Crystal & Space group & System & experiment & Theory & Remark & Result \\
\hline
Mg2SnGeO6 & Cm & - & - & HSE06@PBE & - & calculated minimum direct band gap 2.151 eV \\
lithiated spinel LiCoO2 & - & - & - & PBE+U & - & highest spin magnetic moment among all atomic sites 0.000 μ_B \\
AgCuAu2Sn2 & Cmcm & +2.4% (001) biaxial strain & - & DFT-PBEsol & - & density of states N(E) averaged over approximately EF ± 0.4 eV 0.341 states/eV per atom; mean biaxial stress (tension positive) 3.324 GPa \\
GeSi5 & P2/m & P = 3 GPa & - & Tersoff (force field) & - & mean atomic volume 20 Å³/atom \\
Ge5Si & P3m1 & - & - & GFN1-xTB (tight binding) & - & mean atomic volume 24 Å³/atom \\
alpha-cristobalite SiO2 & P41212 & - & - & DFT-PBEsol & - & total-energy difference E − E_I4/mmm -9.24 meV/atom \\
Sr3CuFe2O6 & P4/mmm & -1.6% (001) biaxial strain & - & DFT-PBEsol & doubtful & strain energy per atom 5.870 meV/atom \\
L12 Pd3Sn & Pm-3m & - & - & rev-vdW-DF2 & without LO-TO splitting & top zone-centre optical mode 199 cm⁻¹ \\
Sr2GaNbO6 & P4/mmm & +3.6% shear strain between [100] and [001] & - & PET-OMat-S (machine-learned potential) & - & strain energy per atom 4.416 meV/atom; τ 3.025 GPa \\
layered hexagonal ScN & - & - & ScN (Fm-3m): highest zone-centre phonon = 340.7 cm⁻¹ (film, spectroscopic ellipsometry) & DFT-PBE & without LO-TO splitting & top zone-centre optical mode 496 cm⁻¹ \\
Ti2NbRu3 & P4/mmm & - & - & DFT-PBEsol & - & ρ × λ parallel to the c axis 25.13 10⁻¹⁶ Ω m² \\
CaHfAl5Sb5 & Cm & +1% (010) biaxial strain & - & DFT-PBEsol & - & a 13.98 Å; lattice constant b 3.958 Å; cell length c 11.11 Å; ρ 5.808 g/cm³; mean nearest-neighbor separation 2.815 Å; minimum first-shell distance around Sb 2.698 Å \\
BiCoS3 & P4mm & - & - & MACE-MPA-0 (machine-learned potential) & doubtful: it includes the strain energy of another functional's geometry & E_form -0.1 eV per atom \\
OsO4 & C2/c & - & - & rev-vdW-DF2 & - & calculated minimum direct band gap 3.145 eV \\
BBiO4 & I-4 & - & - & revPBE & - & mean atomic volume 15 Å³/atom \\
Zr3Si3N8 & R-3m & cell parameters taken from Ge3Si3N8 & - & DFT-PBEsol & - & mean nearest-neighbor separation 1.858 Å; Zr-site bond distance averaged over the first neighbor shell 1.979 Å \\